Computed values

Compound	Symmetry	System	lab value	Method	Remark	Result
CdMg3ZnS2Te3	No. 8	(001) plane strained biaxially by -0.8%	-	GGA-PBEsol	doubtful	mean electronic relative permittivity 6.223; long-wavelength refractive index (mean over directions) 2.495
AgKH2	No. 160	-	-	r2SCAN+D4	-	volume 14.0 Å³/atom
LaCu2Si3	No. 191	-	-	HSE06 hybrid DFT	-	formation energy -0.30 eV/atom
B7NSb6	No. 146	-	-	GGA-PBEsol	-	volume 15.6 Å³/atom
ordered Rb1.5K0.5O	No. 115	-	-	HSE06 hybrid DFT	-	calculated smallest direct gap 2.729 eV; hole mass (harmonic mean over directions) 3.284 m_e
AgCu5	No. 123	+1.5% [110] uniaxial strain	-	GGA-PBEsol	-	lowest optical phonon at the zone centre (negative if imaginary) 82.82 cm⁻¹
RhIrAl2	Fm-3m	-	-	PET-OMAD-S (machine-learned potential)	-	longitudinal speed of sound in a polycrystal 5.651 km/s; transverse speed of sound in a polycrystal 3.102 km/s; elastic Debye temperature 435.2 K
LaSb2B2N	No. 139	-	-	PET-OMAD-S (machine-learned potential)	-	volume 18.3 Å³/atom
VCoSi	No. 216	(001) plane strained biaxially by +2.4%	-	MS2	-	energy relative to the unstrained cell 16.42 meV/atom; mean in-plane stress, positive in tension 8.266 GPa
ordered SrBr0.5Cl1.5	No. 115	-	-	GGA-PBEsol	-	electron effective mass 0.35 m_e
SiC	No. 156	(11-20) plane strained biaxially by +3%	unstrained SiC (R3m): volume = 10.33 Å³/atom (diffraction)	PET-OMAD-S (machine-learned potential)	-	volume 10.9 Å³/atom
RhAg4	No. 87	-2.4% [001] uniaxial strain	-	r2SCAN meta-GGA	-	density of states within about 0.2 eV of the Fermi level 0.408 states/eV per atom; energy relative to the unstrained cell 1.746 meV/atom; uniaxial stress, positive in tension -1.336 GPa